Computed values

Task: estimate the PBE result for LaGaO₃ (Imma, #74).
Answer: calculated band-gap energy 3.21 eV
Experimentally, LaGaO3 (Pnma) has a band gap of 4.4 eV.

Task: estimate the PBEsol result for a two-dimensional crystal of AlVSe₂Te₂.
Answer: magnetization M 0.11 μB per atom

Q: What does PBE give for Au₃Ga₃Sn₂ (Pmm2, #25)?
A: The density is 9.165 g/cm³, the mean nearest-neighbour (NN) spacing is 2.644 angstrom and the lattice constant b is 7.852 angstrom.

Q: What does PBE give for rock salt KCl (-3.6% biaxial strain in the (001) plane)?
A: The average volume per atom is 30.6 Å³ per atom.
Experiment gives unstrained KCl (Fm-3m) a volume of 31.08 Å³/atom (298 K, diffraction).

Q: What does MACE-MPA-0 (machine-learned potential) give for SiZrTa₂O₈ (P4̄m2, #115)?
A: The average volume per atom is 10.7 Å³ per atom.

Task: estimate the PBE result for NaBiSSe (I41md).
Answer: hole eff. mass (directional harmonic avg.) 0.146 m_e

Task: estimate the r²SCAN+D3(BJ) result for LiF (F4̄3m, #216).
Answer: enthalpy of formation -3.11 eV per atom
Measurements on LiF (Fm-3m) find a formation enthalpy of -147.45 kcal/mol (single crystal, 298.15 K).

Task: estimate the PBEsol result for 8H-SiC (P6₃mc, #186) (-4.5% uniaxial strain along [0001]) (remark: doubtful: the result may have an error that comes from the set-up or the analysis).
Answer: CBM effective mass 0.39 m_e
Experimentally, unstrained SiC (phase not stated) has an electron mass of 0.6 m_e.